Computed values

| crystal | symmetry | system | experiment | method | remark | calculated E_gap [eV] |
|---|---|---|---|---|---|---|
| orthorhombic CuGe2N3 | Cmc21 | without spin polarization | - | r²SCAN | - | 0.24 |
| triclinic LiCuZnIn2Te5 | P1 | - | - | HSE | - | 1.59 |
| triclinic Ra2BaIrO6 | P-1 | - | - | HSE | - | 1.91 |
| orthorhombic Mg5CBi2 | Pnma | - | - | r2SCAN+rVV10 | without spin-orbit coupling | 0.29 |
| BN | R3m | - | BN (hexagonal, P63/mmc): band gap = 6.4 eV (approximate) | DD-r2SCANH | - | 8.14 |
| triclinic SrCu3SbO5 | P1 | - | - | r²SCAN | - | 0.00 |
| triclinic K4Ti2NH2OF15 | P1 | - | - | GW (G0W0@r2SCAN) | - | 7.17 |
| orthorhombic Li2Se | Pnma | - | - | HSE | - | 4.09 |
| rhombohedral NaRuO3 | R-3 | - | - | HSE | - | 2.32 |
| cubic LaPa3O4 | Pm-3m | - | - | HSE | - | 0.00 |
| triclinic HfMoO5 | P-1 | - | - | r2SCAN+rVV10 | - | 2.68 |
| hexagonal Zn2In2Se5 | P63/mmc | - | - | r2SCAN+rVV10 | - | 0.95 |
| monoclinic Cs3FeI3Br2F | Pc | - | - | r2SCAN+U | - | 1.30 |
| trigonal CeSi2O6 | P-31m | - | - | r²SCAN | - | 1.73 |
| rhombohedral Mg3PN | R-3c | - | - | HSE | - | 2.39 |
| La2FeS4 | P-1 | - | - | HSE06+D3 | - | 2.24 |
| rhombohedral TiO(SO3) | R-3m | - | - | r2SCAN+U+rVV10 | - | 3.73 |
| hexagonal Mo6CrRe2C9 | P-62m | - | - | r²SCAN | - | 0.00 |
| rhombohedral ZnTaN2 | R-3m | - | - | r²SCAN | - | 0.00 |
| Na15Sn4ReO18F2 | P2 | - | - | DD-r2SCANH with spin-orbit coupling | - | 2.80 |
| hexagonal Li2O | P-6 | - | Li2O (Fm-3m): band gap = 8.0 eV | HSE | - | 6.88 |
| La5P3Te | C2/m | - | - | HSE | - | 0.00 |
| orthorhombic Bi4TeS5 | Pnma | - | - | r2SCAN+rVV10 | - | 0.97 |
| triclinic Na2Cd2OTe2 | P-1 | without spin polarization | - | r²SCAN | - | 1.51 |
| Tm2GeTe4 | Pnma | - | - | r2SCAN+rVV10 | 4f levels left out | 1.11 |
| orthorhombic Mo3BN6 | Cmc21 | without spin polarization | - | r²SCAN | - | 0.00 |
| monoclinic Ni2TiS4 | P2/m | - | - | r²SCAN | - | 0.00 |
| hexagonal Pt2Ge3 | P63/mmc | without spin polarization | - | r²SCAN | - | 0.00 |
| cubic KSbF6 | Fm-3m | - | - | HSE | - | 8.01 |
| cubic W3Al | Pm-3n | - | - | r²SCAN | - | 0.00 |
| LaYTiO5 | Pnma | - | - | r²SCAN | - | 3.83 |
| monoclinic MoGa2B | P2/c | - | - | r²SCAN | - | 0.00 |